When the (100) surface of Hf2RuAu6 (C2/m) (12.0 Å film) is calculated with HSE06 hybrid DFT, the calculated electronic band gap is 0.0 eV.

When Co on the Hg site in HgO (mercury oxide) (P3$_{2}$21) (8.33% Co) is calculated with SOGGA11-X, the calculated occupied-unoccupied gap is 3.657 eV, the total spin moment m$_{s}$ of the cell is 3 μB and the maximum site-projected spin moment is 2.709 μB.

When a neutral Ti-on-Mo antisite (next to 3 Co, 10 Mo and 1 Ti) in TiMo6Co (C2/m) (24-atom cell) is calculated with DFT (PBEsol), the density of states within about 0.4 eV of the Fermi energy is 0.893 states/eV per atom, the spin polarization near the Fermi level is 0.01 %, the total spin moment m$_{s}$ of the cell is 4.668 μB and the maximum site-projected spin moment is 1.294 μB.

We ran HSE06 hybrid DFT on the (110) surface of Mn-Rh-Ni-Ga compound MnRhNiGa (F$\bar{4}$3m) (8.3 Å film) and found that its calculated electronic band gap is 0.0 eV.

When Ga on the In site in Fe$_{7}$InN$_{2}$ (iron indium nitride) (Fm$\bar{3}$m) (1 in 4) is calculated with PBEsol+DMFT, the largest screened d-shell local moment in the paramagnetic phase is 2.789 μB and the largest instantaneous d-shell magnetic moment is 2.932 μB.

We ran HSE06 hybrid DFT on a neutral missing Ba atom in BaPtP$_{2}$ (barium platinum phosphide) (P2/m) (32-atom cell) and found that its density of states within about 0.4 eV of the Fermi energy is 0.208 states/eV per atom.

We ran HSE06 hybrid DFT on the neutral C interstitial in ZrV$_{3}$Mo$_{2}$N$_{6}$ (zirconium vanadium molybdenum nitride) (P3m1) (48-atom cell, from the pure elements) (remark: doubtful: it includes the strain energy of another functional's geometry) and found that its E$_{f}$ is 3.9 eV.

We ran r2SCAN meta-GGA on a (110)-oriented film of Rh-Pt-Al compound RhPt$_{2}$Al$_{3}$ (about 8 Å thick, with Cu for the outermost Al) and found that its workfunction is 4.8 eV.

We ran AM05 on the (010) surface of SnGeSeTe (R3m) (4.2 Å film) (remark: doubtful: it includes the strain energy of another functional's geometry) and found that its specific surface energy is 0.2 J m-2.

When CsRb$_{3}$RhO$_{4}$ (cesium rubidium rhodium oxide) (Cm) is calculated with HSE06 hybrid DFT, the heat of formation is -1.1 eV atom⁻¹.

When the (101) surface of Y3ScAg2 (P4/mmm) (13.6 Å film) is calculated with r²SCAN+SOC (remark: doubtful: it includes the strain energy of another functional's geometry), the specific surface energy is 1.2 J m-2.

When Cs$_{2}$PdTe$_{2}$ (cesium palladium telluride) (Immm) is calculated with HSE06 hybrid DFT, the calculated electronic band gap is 1.3 eV.

When the Mg-Sc-Pd-Au compound Mg$_{3}$Sc$_{3}$Pd$_{2}$Au (P$\bar{6}$2m) is calculated with DFT (PBEsol), the V/N is 19 Å^3/atom.

When the neutral H interstitial in Ir-Zn-Ga compound IrZnGa$_{4}$ (I4/mcm) (24-atom cell) is calculated with HISS, the density of states within about 0.4 eV of the Fermi energy is 0.283 states/eV per atom.

When Ge on the C site in Sc$_{2}$C (scandium carbide) (P$\bar{3}$m1) (5.56% Ge) is calculated with optB86b-vdW, the density of states within about 0.4 eV of the Fermi energy is 0.866 states/eV per atom.

When In substituting for Fe in a sheet of Fe2Ga2S5 (1 in 8) is calculated with TM (remark: not the ground state), the spin polarization near the Fermi level is -50.47 %, the total spin moment m$_{s}$ of the cell is 25.99 μB and the maximum site-projected spin moment is 3.378 μB.

When the (11$\bar{2}$0) surface of Mo$_{3}$MnGa$_{2}$C$_{2}$ (molybdenum manganese gallium carbide) (P3m1) (7.5 Å film) is calculated with SOGGA (remark: doubtful: it includes the strain energy of another functional's geometry), the specific surface energy is 2.9 J m-2.

When the (001) surface of Rb2PdH2 (I4/mmm) (12.7 Å film) is calculated with HSE06 hybrid DFT, the specific surface energy is 0.1 J m-2.

When Nb substituting for Ir in Ca4IrO6 (R-3c) (1 in 4) is calculated with B1WC, the calculated occupied-unoccupied gap is 0.000 eV, the total spin moment m$_{s}$ of the cell is 2 μB and the maximum site-projected spin moment is 0.662 μB.

When UBC(100) surface (Cmcm) (5.4 Å film) is calculated with MACE-MPA-0 (machine-learned potential), the specific surface energy is 2.5 J m-2.

When AsP (P3m1) is calculated with r²SCAN+D3(BJ), the calculated electronic band gap is 0.0 eV. Experimentally, P0.5As0.5 (alloy, Cmce) has a band gap of 0.26 eV (absorption edge from polarised infrared reflection).

When Pt substituting for Pd (site 1 of 3) in Ca6Pd5 (C2/m) (1 in 15) is calculated with HSE06 hybrid DFT, the density of states within about 0.4 eV of the Fermi energy is 0.328 states/eV per atom.

When wolframite-type GaNbO$_{4}$ is calculated with DFT (PBEsol), the heat of formation is -2.4 eV atom⁻¹.

When a (100) slab of B2 C1 Ni2 Tb1 (I4/mmm, #139) (3.5 Å slab) is calculated with MACE-MPA-0 (machine-learned potential), the specific surface energy is 2.0 J m-2.

When Bi on the Pd site (11-fold site) in Pd$_{2}$Ge (palladium germanide) (P31m) (1 in 18) is calculated with r2SCAN meta-GGA, the density of states within about 0.4 eV of the Fermi energy is 0.240 states/eV per atom.

When the (100) surface of Sr-Ni compound Sr$_{2}$Ni$_{3}$ (Immm) (8.4 Å film) is calculated with HISS, the workfunction is 2.6 eV.

When GeSi$_{8}$C(11$\bar{2}$0) surface (R3m) (7.4 Å film) is calculated with DFT (PBEsol), the density of states within about 0.2 eV of the Fermi energy is 0.256 states/eV per atom.

We ran r2SCAN meta-GGA on the (10$\bar{1}$0) surface of Sc$_{6}$PtTe$_{2}$ (scandium platinum telluride) (P$\bar{6}$2m) (6.7 Å film) and found that its workfunction is 3.3 eV.

We ran HSE06 hybrid DFT on CsRbV2N4 (F-43m) and found that its heat of formation is -0.8 eV atom⁻¹.

When the (001) surface of rock-salt AgCl (Fm-3m) (13.6 Å film) is calculated with r2SCAN meta-GGA, the specific surface energy is 0.2 J m-2.

When a neutral missing Cu atom (8-fold site) in Sr-Cu compound Sr$_{5}$Cu$_{3}$ (Fmmm) (32-atom cell, Cu-rich) is calculated with vdW-DF (remark: doubtful: it includes the strain energy of another functional's geometry), the E$_{f}$ is 1.1 eV.

We ran DFT-LDA on La$_{2}$Al$_{2}$Pb$_{3}$Ge (lanthanum aluminum lead germanide) (P3m1) (remark: doubtful: this method may have relaxed the cell to another structure than the given one) and found that its density of states within about 0.4 eV of the Fermi energy is 0.407 states/eV per atom.